| Compound | Space group | Theory | Volume per atom [Å³ per atom] | observed |
|---|---|---|---|---|
| Bi2Se2S | Pnma | r²SCAN+rVV10 | 27 | - |
| MgMnTe2 | I-42d | r2SCAN | 33 | - |
| Ge1 Ni1 O4 | I41md | r²SCAN+U | 9 | - |
| Co2 In1 U2 | P4/mbm | LDA | 17 | - |
| ordered Ga0.5Al0.5O | R-3m | r2SCAN | 10 | - |
| elpasolite K2NaScF6 | - | r²SCAN+rVV10 | 15 | volume 15.20 Å³/atom (diffraction) |
| tetragonal lanthanum oxyfluoride | - | r2SCAN | 16 | volume 16.32 Å³/atom (diffraction) |
| As12 Sn3 Sr14 | R3 | r2SCAN | 30 | - |
| Ag1 Ga1 Po3 Zn1 | Cm | r²SCAN+rVV10 | 33 | - |
| Ge1 Nd4 Te3 | I4/mmm | r2SCAN | 31 | - |
| Ge1 Sc4 Te3 | Cmmm | r2SCAN | 24 | - |
| Ge2 Te3 | P1 | r²SCAN+D4 | 36 | - |
| ZrGeO4 (zirconium germanate) | I41/a | HSE06 | 10 | volume 10.41 Å³/atom (diffraction) |
| Bi2MnScO6 | P21/c | r2SCAN | 13 | - |
| Cs1 Ge1 S5 Ta1 | P-1 | r²SCAN+rVV10 | 26 | - |
| Ca3Cu2O5 | Immm | r2SCAN | 12 | - |